Calculated properties

Q: What does r2SCAN give for Y4Ir2Pb5 in P2/m?
A: The density is 10.36 g cm⁻³, the decomposition energy ΔE_d (compound minus competing phases) is 2 meV per atom, the cohesive energy (E_coh) is 4.71 eV per atom and the DOS at the Fermi level is 0.43 per eV per atom.

Q: What does r²SCANh give for trigonal CaTiTeO6 in P312?
A: The formation energy from the elements is -2.45 eV per atom.

Q: What does r2SCAN give for an orthorhombic NbPt2(001) slab in Immm?
A: The vacuum work function is 5.22 eV.

Task: estimate the r²SCAN+U result for helium in an interstitial position (He_i) in triclinic Sr11LaFe6Mo6O36 in P1.
Answer: binding energy of a single interstitial He atom -1.52 eV, volume occupied by a single inserted He atom 4.2 Å^3 and net cell magnetic moment change ΔM for one added He atom 0.00 μ_B

Q: What does r²SCAN+U give for tetragonal Ba2FeUO6 in I4/mmm?
A: The cell volume per atom is 15.0 A^3/atom.
Measurements on Ba2FeUO6 (Fm-3m) find a volume of 14.61 Å³/atom (diffraction).

Q: What does r²SCAN+rVV10 give for tetragonal Y5Al3C4 in P4/mbm?
A: The shear modulus μ is 80 GPa and the elastic modulus is 193 GPa.

Q: What does r2SCAN give for monoclinic NdNbO4 in C2/c?
A: The single-particle level of the hole polaron measured from the VBM is 1.37 eV and the self-trapping energy E_ST of a hole is 0.393 eV.

Task: estimate the r2SCAN result for a neutral Cd vacancy in HgCd2O3 in Immm.
Answer: M_tot(with vacancy) − M_tot(pristine) 0.00 μ_B

Q: What does vdW-DF-cx give for a mitrofanovite Pt3Te4(0001) slab?
A: The γ_surf is 0.37 J/m^2.

Q: What does r²SCAN+rVV10 give for Si3As4 in P-43m?
A: The calculated E_gap is 0.61 eV.

Q: What does HSE06 give for HoCrO3 in Pnma (remark: 4f levels left out)?
A: The calculated smallest valence-to-conduction band separation at the same k-point is 4.52 eV.
Experiment gives it a band gap of 3.26 eV (orthorhombic GdFeO3-type perovskite, powder, 300 K, UV-Vis-NIR absorption).

Q: What does r²SCAN+rVV10 give for monoclinic Bi8RuSb3S16Br4 in C2/m?
A: The density is 6.44 g cm⁻³, the decomposition energy ΔE_d (compound minus competing phases) is 61 meV per atom and the cohesive energy (E_coh) is 3.29 eV per atom.

Q: What does r2SCAN give for tetragonal ScHfSn in P4/nmm?
A: The cell volume per atom is 23.3 A^3/atom.

Task: estimate the r2SCAN result for tetragonal ordered TiGa0.5Al0.5 in P4/mmm.
Answer: density 5.09 g cm⁻³, decomposition energy ΔE_d (compound minus competing phases) 8 meV per atom, cohesive energy (E_coh) 4.44 eV per atom and DOS at the Fermi level 0.69 per eV per atom

Q: What does r²SCANh give for rhombohedral PrSc15In16O48 in R3 (remark: 4f levels left out)?
A: The bandgap calculated with spin–orbit coupling (SOC) is 4.62 eV.

Q: What does r2SCAN give for CuAg9 in P4/mmm?
A: The density is 10.28 g cm⁻³, the decomposition energy ΔE_d (compound minus competing phases) is 26 meV per atom, the cohesive energy (E_coh) is 2.95 eV per atom and the DOS at the Fermi level is 0.26 per eV per atom.